Calculated properties

Ba<sub>2</sub>SrIrO<sub>6</sub> (Fm-3m, #225) by DFT (PBE) (remark: not the ground state) => volume 16.3 Å³ per atom [lab value: Ba2SrIrO6 (R-3m): volume 15.63 Å³/atom (298 K, diffraction)]
AgCu11Al4 (P-4m2) by PBEsol+D3(BJ) => density of states within about 0.4 eV of the Fermi level 0.300 states/eV per atom
CuAu-I ordered In<sub>0.5</sub>Ga<sub>0.5</sub>As by B3LYP (remark: doubtful: the run may have ended in a false, metastable or unconverged electronic or spin state) => computed smallest direct gap 0.333 eV [lab value: In0.5Ga0.5As (alloy, F-43m): band gap 0.72 eV (polycrystal, 300 K, direct, n = 5e16 to 2.5e18 cm-3, photoconductivity)]
Fe3Pt2Ni3 (P4mm) by DFT (PBEsol) => lattice constant a 3.621 Å, lattice constant c 7.358 Å, density 12.63 g/cm³, mean distance to the nearest neighbour 2.537 Å, shortest distance from Fe to its first shell of neighbours 2.511 Å, longest distance from Fe to its first shell of neighbours 2.677 Å
ScGaP<sub>2</sub>O<sub>8</sub> (P-4, #81), +1% biaxial strain parallel to (001) by DFT (PBE) (remark: doubtful) => hole mass (harmonic mean over directions) 5.334 m_e
SbBN<sub>2</sub> (Cmm2, #35) by DFT-LDA => density of states within about 0.2 eV of the Fermi level 0.376 states/eV per atom, mean Fermi velocity 4.457 10⁵ m/s
EuSrO<sub>2</sub> (Pm, #6) by DFT (r2SCAN) => density of states within about 0.4 eV of the Fermi level 0.429 states/eV per atom, spin polarisation near the Fermi level 81.56 %, largest spin moment on one atom 6.667 μB
ordered Ti<sub>0.5</sub>Hf<sub>0.5</sub>O<sub>2</sub> (Cmmm, #65), under biaxial strain of +1.6% in the (001) plane, other dimensions fixed by GLLB-SC => mean electron effective mass 1.24 electron masses
L10 NiPt by DFT (PBEsol) => elastic constant C12 159.3 GPa, elastic constant C13 199.4 GPa, elastic constant C33 306.5 GPa, elastic constant C44 136.5 GPa, largest spin moment on one atom 0.644 μB, Poisson's ratio (Hill average) 0.317 [lab value: Ni0.5Pt0.5 (alloy, Fm-3m): ordered moment 0.28 μB (for Ni, magnetic diffuse neutron scattering)]
calcite-type ScBO<sub>3</sub>, +2.4% biaxial strain parallel to (0001) by MACE-MPA-0 (machine-learned potential) => energy relative to the unstrained cell 12.68 meV/atom, mean in-plane stress, positive in tension 7.958 GPa
SnGe3Si12 (Cm), +2.4% biaxial strain in the (100) plane by DFT (PBEsol) (remark: doubtful: the gap is so narrow that the bands may be crossed or inverted) => computed smallest direct gap 0.298 eV
K<sub>4</sub>CdP<sub>2</sub> (R-3m, #166), uniaxial [11-20] strain of -0.8% by DFT (PBEsol) => mean electron effective mass 0.27 electron masses
WRu<sub>3</sub> (Pmmm, #47) by DFT-LDA => transverse speed of sound in a polycrystal 3.474 km/s, elastic Debye temperature 481.3 K
ordered Hg<sub>0.5</sub>Zn<sub>0.5</sub>Te (P-4m2, #115), uniaxial [110] strain of -2.25% by DFT (PBEsol) => lowest optical phonon at the zone centre (negative if imaginary) 29.88 cm⁻¹
HfO2 (P42/nmc) by B3LYP => computed smallest direct gap 6.708 eV [lab value: HfO2 (phase not stated): smallest direct gap 5.9 eV]
PrFe<sub>2</sub>Ge<sub>2</sub> (I4/mmm, #139), +3.38% [100]/[001] shear strain by DFT (PBEsol) => shear stress 2.454 GPa